Formula	Symmetry	System	experimental value	Theory	Remark	Result
orthorhombic LuCoC2	#38	-	a = 3.423, b = 4.489, c = 5.992 Å (orthorhombic CeNiC2-type, 298 K, Amm2 setting, single crystal XRD, on the paper's own axes)	optB86b-vdW	-	lattice constant a 3.410 Å; lattice constant b 4.460 Å; lattice constant c 5.921 Å
B1 lithium chloride	-	on the r2SCAN structure	volume = 17.00 Å³/atom (diffraction)	AFQMC	in a supercell of 8 atoms, carried to the infinite crystal by the RPA	volume 16.4 Å³ per atom